DFT results

Formula & Symmetry & System & Method & Volume [Å³/atom] & lab value \\
\hline
W$_3$Ta$_2$Zr & P4/mmm & - & HSE03 & 17.4 & - \\
Mg2SiGeO6 & C2/m & - & MACE-MPA-0+D3(BJ) (machine-learned potential) & 8.7 & - \\
ordered Cd$_{0.25}$Zn$_{0.75}$Te & P-4m2 & - & SevenNet-0 (machine-learned potential) & 31.1 & - \\
FeRbSe$_2$ & C2/c & +1.6% biaxial strain parallel to (010) & MACE-MPA-0 (machine-learned potential) & 29.3 & - \\
ordered Cs$_{0.5}$Na$_{0.5}$MgSb$_{0.25}$As$_{0.75}$ & I4mm & - & DFT (PBEsol) & 29.8 & - \\
AuTi$_3$N & Pm-3m & +2% biaxial strain parallel to (001) & PET-OMat-S (machine-learned potential) & 14.5 & - \\
Ga$_2$NbTiAs$_2$ & P4mm & - & DFT (PBEsol) & 16.5 & - \\
CuIrHfSc & F-43m & - & BLYP+SOC & 17.9 & - \\
WTiN & Imma & - & DFT (PBEsol) & 11.8 & - \\
tetragonal VLaO$_4$ & I4$_1$/amd & - & DFT-LDA & 14.5 & VLaO4 (P21/c): volume 13.90 Å³/atom (293 K, diffraction) \\
HfCaF$_6$ & C2/m & - & mBEEF & 19.3 & - \\
Sn6Si3Ge & R3m & at 6 GPa & hybrid DFT (HSE06) & 26.6 & - \\